GaAl3O6 (space group R3), neutral O interstitial, 40-atom cell; HSE06@PBE; theoretical largest energy gap near the Fermi level: 6.231 eV; theoretical HOMO-LUMO energy gap ΔEHL: 6.231 eV [lab value: GaAl3O6 (alloy, R-3c): band gap = 7.88 eV (film, XPS energy-loss onset)]
Sc2Ge2S5, hafnium on the scandium site in a sheet, 25% Hf doping; DFT-PBEsol; theoretical largest energy gap near the Fermi level: 0.549 eV; theoretical HOMO-LUMO energy gap ΔEHL: 0.000 eV
alpha-cristobalite silicon(IV) oxide, neutral oxygen self-interstitial, supercell of 24 atoms; DFT (LDA); theoretical largest energy gap near the Fermi level: 4.597 eV; theoretical HOMO-LUMO energy gap ΔEHL: 4.597 eV [lab value: undoped SiO2 (hexagonal, P3121): band gap = 8.9 eV (direct)]
PtSnS3Se (space group P3m1, trigonal), neutral selenium-on-sulfur antisite defect (site 2 of 3), 24-atom supercell, -0.8% in-plane biaxial strain, (0001)-oriented in the ordered crystal's frame; PBE+D3(BJ); theoretical largest energy gap near the Fermi level: 0.536 eV; theoretical HOMO-LUMO energy gap ΔEHL: 0.536 eV
Sc2GaAlN4 (space group I-4), neutral Ga vacancy, 32-atom cell; DFT-r2SCAN; theoretical largest energy gap near the Fermi level: 2.258 eV; theoretical HOMO-LUMO energy gap ΔEHL: 0.000 eV
Ge3SiO8 (space group R-3), Sb substituting for Ge, 1 in 6; HSE06+D3(BJ) (remark: doubtful: the moment doesn't fit the electron count, so bands are partly filled on this k-mesh); theoretical largest energy gap near the Fermi level: 1.836 eV; theoretical HOMO-LUMO energy gap ΔEHL: 0.000 eV; net spin magnetisation per cell: 0.750 μB; maximum site-projected spin moment: 0.268 μB
Al2GaP2As (space group P3m1, trigonal); DFT-HSE06; theoretical largest energy gap near the Fermi level: 1.887 eV; theoretical HOMO-LUMO energy gap ΔEHL: 1.887 eV
In3AlO6 (space group R3, rhombohedral), neutral vacant indium site (site 3 of 3), supercell of 40 atoms; DFT-PBE; theoretical largest energy gap near the Fermi level: 1.435 eV; theoretical HOMO-LUMO energy gap ΔEHL: 0.000 eV
gallium monoarsenide (space group Cmc2_1, orthorhombic), germanium on the arsenic site, biaxial ε∥ = +1% on (10-10), doping level 1/16; PBEsol+D3(BJ); theoretical largest energy gap near the Fermi level: 0.321 eV; theoretical HOMO-LUMO energy gap ΔEHL: 0.000 eV [lab value: undoped GaAs (zincblende, F-43m): band gap = 1.42 eV (298 K)]
trirutile-type lithium hexafluorotitanate; RPBE; theoretical largest energy gap near the Fermi level: 4.510 eV; theoretical HOMO-LUMO energy gap ΔEHL: 4.510 eV
NbK3O8 (space group I-42m, tetragonal); HSEsol; theoretical largest energy gap near the Fermi level: 4.503 eV; theoretical HOMO-LUMO energy gap ΔEHL: 4.503 eV
ZnMgO2 (space group P3m1, trigonal), neutral zinc-on-magnesium antisite defect (site 2 of 2), supercell of 32 atoms; DFT-PBE; theoretical largest energy gap near the Fermi level: 1.413 eV; theoretical HOMO-LUMO energy gap ΔEHL: 1.413 eV [lab value: ZnMgO2 (alloy, P63mc): band gap = 4.5 eV (film)]
titanium trisulphide (space group P2_1/m, monoclinic), (001) biaxial strain, ε∥ = +0.75%; DFT (LDA); theoretical largest energy gap near the Fermi level: 0.210 eV; theoretical HOMO-LUMO energy gap ΔEHL: 0.210 eV [lab value: unstrained TiS3 (P21/m): band gap = 1.3 eV]
calcite calcium carbonate (space group R-3c, rhombohedral), neutral vacant carbon site, supercell of 40 atoms; DFT-r2SCAN; theoretical largest energy gap near the Fermi level: 2.970 eV; theoretical HOMO-LUMO energy gap ΔEHL: 0.000 eV
SnSi2C3 (space group P3m1, trigonal), aluminum on the tin site, sublattice concentration 1/4; mBJ; theoretical largest energy gap near the Fermi level: 1.392 eV; theoretical HOMO-LUMO energy gap ΔEHL: 0.000 eV
WMoTe4 (space group P-1, triclinic); optB88-vdW; theoretical largest energy gap near the Fermi level: 0.770 eV; theoretical HOMO-LUMO energy gap ΔEHL: 0.770 eV
Ge2Si (space group Pmn2_1, orthorhombic), gallium on the germanium site (next to 3 Ge and 1 Si), sublattice concentration 1/16; DFT-PBEsol; theoretical largest energy gap near the Fermi level: 0.237 eV; theoretical HOMO-LUMO energy gap ΔEHL: 0.000 eV
Ga2InPAs2 (space group Cm, monoclinic), silicon on the phosphorus site, sublattice concentration 1/5; WC; theoretical largest energy gap near the Fermi level: 0.394 eV; theoretical HOMO-LUMO energy gap ΔEHL: 0.000 eV
dimagnesium silicate (space group Fd-3m, cubic); BLYP; theoretical largest energy gap near the Fermi level: 5.155 eV; theoretical HOMO-LUMO energy gap ΔEHL: 5.155 eV [lab value: Mg2SiO4 (forsterite, Pnma): band gap = 8.7 eV (300 K, normal-incidence specular reflectance)]
trigermanium tetranitride (space group I-43d, cubic); DFT-r2SCAN; theoretical largest energy gap near the Fermi level: 2.460 eV; theoretical HOMO-LUMO energy gap ΔEHL: 2.460 eV
Ga4Al2As5Sb (space group Pm), Ge substituting for Sb, 1 in 4; DFT-r2SCAN; theoretical largest energy gap near the Fermi level: 0.508 eV; theoretical HOMO-LUMO energy gap ΔEHL: 0.000 eV
InZn7S8 (space group P3m1, trigonal), pair in the far arrangement; DFT-HSE06; theoretical largest energy gap near the Fermi level: 1.528 eV; theoretical HOMO-LUMO energy gap ΔEHL: 0.975 eV
ZrHfSi2O8 (space group I-4m2, tetragonal); PBE0; theoretical largest energy gap near the Fermi level: 7.212 eV; theoretical HOMO-LUMO energy gap ΔEHL: 7.212 eV
hafnium zirconate (space group P2_1/m, monoclinic); HSEsol; theoretical largest energy gap near the Fermi level: 5.883 eV; theoretical HOMO-LUMO energy gap ΔEHL: 5.883 eV
Al2InSb3 (space group I-4m2, tetragonal), neutral vacant aluminum site, supercell of 30 atoms; DFT-PBEsol; theoretical largest energy gap near the Fermi level: 0.573 eV; theoretical HOMO-LUMO energy gap ΔEHL: 0.000 eV
LiGaMo2O8 (space group P-1); HSE06@PBE; theoretical largest energy gap near the Fermi level: 5.175 eV; theoretical HOMO-LUMO energy gap ΔEHL: 5.175 eV
HfZrTi2O8 (space group Pmm2), In substituting for Ti (site 1 of 2), 1 in 4; DFT-HSE06; theoretical largest energy gap near the Fermi level: 1.666 eV; theoretical HOMO-LUMO energy gap ΔEHL: 0.858 eV; net spin magnetisation per cell: 1 μB; maximum site-projected spin moment: 0.765 μB
cubic gallium mononitride, germanium on the gallium site, sublattice concentration 1/27; r²SCAN+rVV10; theoretical largest energy gap near the Fermi level: 2.050 eV; theoretical HOMO-LUMO energy gap ΔEHL: 0.000 eV [lab value: undoped GaN (cubic, F-43m): band gap = 3.3 eV]
CdSr5O6 (space group Pmmm, orthorhombic); DFT-HSE06; theoretical largest energy gap near the Fermi level: 3.614 eV; theoretical HOMO-LUMO energy gap ΔEHL: 3.614 eV
wurtzite germanium carbide; GFN1-xTB (tight binding); theoretical largest energy gap near the Fermi level: 2.982 eV; theoretical HOMO-LUMO energy gap ΔEHL: 2.982 eV
Sn2GeSiO8 (space group C2, monoclinic), neutral lithium interstitial, supercell of 24 atoms; DFT (LDA); theoretical largest energy gap near the Fermi level: 1.607 eV; theoretical HOMO-LUMO energy gap ΔEHL: 0.000 eV
SnGe2O6 (space group C2/c), Ga substituting for Sn, 1 in 4; DFT-HSE06; theoretical largest energy gap near the Fermi level: 3.587 eV; theoretical HOMO-LUMO energy gap ΔEHL: 0.599 eV; net spin magnetisation per cell: 1 μB; maximum site-projected spin moment: 0.348 μB